First-principles data

antimony(III) oxide (P-3m1, trigonal), at a pressure of 3 GPa
functional: GGA-PBE
volume: 14.1 Å³ per atom
measured: Sb2O3 (Fd-3m) at ambient pressure: volume = 17.10 Å³/atom (diffraction)